HfTi₂Sr₃O₉ (P4/mmm) by LDA → theoretical bandgap 1.80 eV
Pb₂SnCa (P4/mmm) by AM05 → volume 28.6 Å3/atom
BaSrTi2O6 (Fm-3m), -0.75% biaxial strain in the (001) plane by PBEsol → theoretical minimum direct band gap 1.806 eV [experiment: BaSrTi2O6 (alloy, Pm-3m): smallest direct gap 3.96 eV (film, optical transmittance)]
W₃TaS₇Se (P3m1) by optB88-vdW (remark: doubtful: it includes the strain energy of another functional's geometry) → heat of formation -1.02 eV/atom